Calculated properties

We ran rev-vdW-DF2 on SnMgSe2 (P4mm) and found that its computed smallest direct gap is 0.473 eV.

We ran HSE06+D3(BJ)-ATM on AlInY6N8 (C2/m, #12) (under uniaxial strain of +1.5% in the [100] direction) and found that its computed smallest direct gap is 1.752 eV.

When Hf4Hg3SnO12 (Im-3, #204) is calculated with LDA, the computed smallest direct gap is 2.835 eV.

We ran HSE06 on AlInScN3 (Cm, #8) (biaxially strained by -3.6% in the (001) plane) and found that its computed smallest direct gap is 2.999 eV.

We ran PBEsol on HfAl2PbO6 (P4/mmm, #123) (at p = 6 GPa) and found that its computed smallest direct gap is 2.955 eV.

As measured, Si3N4 (cubic spinel, Fd-3m) at ambient pressure has a band gap of 4.8 eV (powder, soft X-ray absorption and emission spectroscopy). When beta-trisilicon tetranitride (at p = 3 GPa) is calculated with r2SCAN, the computed smallest direct gap is 5.250 eV.

When GaIn3Te2Se2 (C2, #5) (under uniaxial strain of -0.8% in the [001] direction) is calculated with LDA, the computed smallest direct gap is 0.259 eV.

When InCdScO4 (R3m, #160) is calculated with HSE06, the computed smallest direct gap is 2.712 eV.

When WMoS3Te (P3m1) (+1.6% biaxial strain in the (0001) plane) is calculated with HSE06@PBE, the computed smallest direct gap is 1.757 eV.

In the lab, unstrained Ti3La2Na2O10 (I4/mmm) shows a band gap of 3.5 eV (powder). When layered perovskite Ti3La2Na2O10 ((001)-plane biaxial strain: +4.5%, cell clamped out of plane) is calculated with PBEsol, the computed smallest direct gap is 2.106 eV.

When ordered Cs0.25Rb0.75H (Pm-3m, #221) (under uniaxial strain of +1.5% in the [110] direction) is calculated with PBE, the computed smallest direct gap is 2.477 eV.

When Li4RbCsBr6 (C2/m, #12) is calculated with HSE06@PBE, the computed smallest direct gap is 5.253 eV.

When α-disodium disulfide (P-62m, #189) is calculated with LDA, the computed smallest direct gap is 1.519 eV.

We ran HSE06 on ordered Hf0.5Ti0.5O2 (Pc, #7) (under uniaxial strain of +3.6% in the [010] direction) and found that its computed smallest direct gap is 4.441 eV.

When KYS2 (R-3m) (on the lattice of KBiS2) is calculated with LDA, the computed smallest direct gap is 2.856 eV.

When ZrHfSr2O6 (I4/m, #87) (biaxially strained by -3% in the (110) plane) is calculated with HSE06, the computed smallest direct gap is 5.503 eV.

When a nanosheet of Ga2AlIn3Se6 (+4.8% in-plane biaxial strain) is calculated with PW91, the computed smallest direct gap is 1.101 eV.

When BN (hexagonal (layered), P63/mmc) is measured, the smallest direct gap is 6.42 eV (film, 300 K, photocurrent excitation spectroscopy). We ran GW (G0W0 from PBE) on h-BN (P63/mmc) (-3% biaxial strain in the (0001) plane, other dimensions held) and found that its computed smallest direct gap is 5.505 eV.

We ran HSE06@PBE on Ge4S2SeTe (Pm, #6) (under uniaxial strain of -1% in the [100] direction) and found that its computed smallest direct gap is 1.145 eV.

In experiments on unstrained AlAs (F-43m), the smallest direct gap is 2.9 eV (300 K). We ran GW (G0W0 from LDA) on AlAs (aluminium arsenide) ((001)-plane biaxial strain: +1.5%, cell clamped out of plane) and found that its computed smallest direct gap is 1.979 eV.

When ordered Ge1.5Si1.5N4 (R3, #146) (under uniaxial strain of +1.5% in the [0001] direction) is calculated with PBE, the computed smallest direct gap is 2.787 eV.

We ran PBE on ZnSiN2 (zinc silicon nitride) (P21/c, #14) (biaxially strained by -0.5% in the (001) plane) and found that its computed smallest direct gap is 3.187 eV.

Measurements on unstrained MnCr2O4 (Fd-3m) find a band gap of 2.5 eV (single crystal, 10 K, optical conductivity onset from reflectivity). When MnCr2O4 (I41md) (+3% biaxial strain in the (100) plane, other dimensions held) is calculated with WC, the computed smallest direct gap is 1.193 eV.

In the lab, B (amorphous) shows a smallest direct gap of 1.38 eV (film, from spectral dependence of imaginary permittivity, optical constants). When α-B (R-3m) (+1.2% shear strain between [1-100] and [0001]) is calculated with GW (G0W0 from PBE), the computed smallest direct gap is 2.252 eV.